First-principles data

Task: estimate the OFR2 result for rocksalt HfN (+2.4% uniaxial deformation along [111]).
Answer: computed band gap 0.00 eV
As measured, unstrained HfN (Fm-3m) has a band gap of 0 eV (a metal, no gap).

Q: What does r2SCAN give for trigonal Ti6Al2N (P-3m1)?
A: The computed band gap is 0.00 eV.

Task: estimate the evGW0@PBEsol result for orthorhombic ScWN3 (Ama2) (cell parameters taken from YWN3).
Answer: computed band gap 2.14 eV

Q: What does CAM-B3LYP give for rhombohedral GaN (R3m) (pressurized to 2.5 GPa)?
A: The computed band gap is 6.25 eV.
In the lab, GaN (P63mc) at ambient pressure shows a band gap of 3.39 eV (300 K).

Q: What does evGW0@r2SCAN give for tetragonal Cs4Sr4AsPBi2 (I4mm)?
A: The computed band gap is 1.90 eV.

Task: estimate the LDA (VWN) result for monoclinic NaGaAs (C2/m) (sheared by +3.38% between the [001] and [010] axes).
Answer: computed band gap 0.00 eV

Task: estimate the HSE12s result for tetragonal AlTiTa (P4/nmm).
Answer: computed band gap 0.00 eV

Q: What does HSE06 give for triclinic AlIn3P2AsSb (P1) ([010] axis strained by +2%, remaining dimensions unchanged)?
A: The computed band gap is 1.06 eV.

Task: estimate the HSE06 result for hexagonal BaCdOSe (P63mc).
Answer: computed band gap 2.62 eV

Q: What does r2SCAN0 give for monoclinic ZrTe2S6 (C2/m) (biaxial ε∥ = -2%, (001) plane)?
A: The computed band gap is 2.12 eV.

Q: What does HSE06 give for tetragonal Sc3RuAg2 (P4/mmm)?
A: The computed band gap is 0.00 eV.

Q: What does HSE06 give for MgCd2HgTe4 (I-42m)?
A: The computed band gap is 1.53 eV.

Q: What does HSE06 give for tetragonal ScAlN2 (P-4m2) (under biaxial strain of +2% in the (110) plane, other dimensions fixed)?
A: The computed band gap is 3.38 eV.

Q: What does HSE06 give for LiCo2Ge (I4/mmm)?
A: The computed band gap is 0.00 eV.

Q: What does HSE06 give for orthorhombic HgZn2SeTe2 (Imm2)?
A: The computed band gap is 1.06 eV.

Task: estimate the SCAN0 result for cubic inverse perovskite Ca3GeO.
Answer: computed band gap 1.37 eV
In the lab, Ca3GeO (Imma) shows a band gap of 0.8 eV (powder, diffuse reflectance).